Simulation summary

crystal & symmetry & system & functional & remark & result & experiment \\
\hline
InAuPd2 & P4/mmm, tetragonal & - & r2SCAN & - & elastic Debye temperature 272.2 K & - \\
Cr2N & P4_2/mnm, tetragonal & - & LDA & - & density of states within about 0.2 eV of the Fermi level 1.211 states/eV per atom & - \\
RuPd & P-3m1, trigonal & - & HSE06 & - & volume 14.0 Å³ per atom & - \\
CdCaO2 & P4/nmm, tetragonal & - & HSE06 & - & theoretical smallest direct gap 3.117 eV & Cd0.5Ca0.5O (alloy, Fm-3m): optical gap = 2.83 eV \\
skippenite (Bi2Se2Te) & R-3m & +3.6% uniaxial strain along [0001], other dimensions held & r2SCAN+D3(BJ) & - & onset of strong absorption (10 per μm) 1.558 eV; reflectance at 589 nm 55.75 %; refractive index at 589 nm 5.794; extinction coefficient at 589 nm 2.493; refractive index at 193 nm 0.989; extinction coefficient at 193 nm 1.485 & - \\
Ag7Cu & P4/mmm & +2% biaxial strain in the (110) plane & PBEsol & - & volume 16.2 Å³ per atom & - \\
SnRhTe & P2_1/c, monoclinic & (010) plane strained biaxially by +3%, remaining dimensions unchanged & HSE06 & - & theoretical smallest direct gap 0.686 eV; energy relative to the unstrained cell 27.42 meV/atom; mean in-plane stress, positive in tension 6.371 GPa & - \\
Rb3K2CuAsP & R-3m & R-3m order with 100% unlike pairs & r2SCAN & - & mean electron mass 0.24 electron masses & - \\
C28H18N2O2 & P2_1/c, monoclinic & under 4.5 GPa & rVV10 & - & volume 7.9 Å³ per atom & C28H18N2O2 (P21/c) at ambient pressure: volume = 9.75 Å³/atom (296 K, diffraction) \\
NiPd4Co3 & Pmm2, orthorhombic & uniaxially strained by +0.5% along [010] & HSE06 & - & theoretical band gap 0.00 eV & - \\
Na2O & P-3m1, trigonal & - & r2SCAN & doubtful & lattice constant c 4.808 Å & - \\
CoRu5Ta2 & P4/mmm, tetragonal & - & PET-OMat-S (machine-learned potential) & - & shear modulus (Hill average) 104.0 GPa; Young's modulus (Hill average) 275.6 GPa; elastic constant C11 345.4 GPa; elastic constant C12 208.8 GPa; elastic constant C13 228.8 GPa; elastic constant C33 334.1 GPa & - \\
Sr3BaO8 & Pmm2, orthorhombic & +3.38% [001]/[100] shear strain & GW (G0W0 from PBEsol) & - & onset of strong absorption (10 per μm) 6.728 eV; reflectance at 589 nm 5.598 %; refractive index at 589 nm 1.620; extinction coefficient at 589 nm 0.000; refractive index at 193 nm 1.796; extinction coefficient at 193 nm 0.121 & - \\
CoAuS2 & R-3m, rhombohedral & - & HSE06 & doubtful: it includes the strain energy of another functional's geometry & energy of formation -0.45 eV per atom & - \\
C10H18Br2N4S2Sn & P-1 & - & HSE06+BSE & - & binding energy of the lowest direct exciton 1.110 eV; energy of the lowest bright exciton 3.454 eV; refractive index at 589 nm with excitons 2.065 & - \\
1T-WS2 & - & - & rev-vdW-DF2 & - & bulk modulus 54 GPa & WS2 (P63/mmc): bulk modulus = 61 GPa \\
CdPb3S4 & Imma, orthorhombic & - & vdW-DF-C09 & doubtful: it includes the strain energy of another functional's geometry & energy of formation -0.78 eV per atom & - \\
CuMn4C2As & P-6m2, hexagonal & - & HISS & - & density of states within about 0.2 eV of the Fermi level 0.284 states/eV per atom; spin polarisation near the Fermi level 37.62 %; largest spin moment on one atom 3.924 μB & - \\
Co3NP & Cmcm, orthorhombic & - & PBEsol+DMFT & - & largest lasting moment of a d shell in the paramagnet 0.094 μB; largest instantaneous moment of a d shell 1.458 μB; mass enhancement of the quasiparticles 1.348 & - \\
Al6NiRh3Co2 & Pm, monoclinic & - & PBEsol & - & energy of formation -0.84 eV per atom & - \\
GaPtCr & P3m1, trigonal & - & r2SCAN & - & density 11.69 g/cm³; mean distance to the nearest neighbour 2.594 Å; lattice constant a 4.373 Å; lattice constant c 5.436 Å; mean distance from the Pt site to its 14 nearest neighbours 2.886 Å & - \\
cubic MgO2 & - & - & MACE-MPA-0 (machine-learned potential) & - & energy of formation -1.84 eV per atom & formation enthalpy = -148.9 kcal/mol, or -2.152 eV/atom (298 K) \\
AlCuZr & Imma, orthorhombic & uniaxially strained by +1.5% along [010] & PBEsol & - & volume 16.0 Å³ per atom & - \\
Co7AgCuSn3 & Imm2 & - & MACE-MPA-0 (machine-learned potential) & - & volume 13.8 Å³ per atom & - \\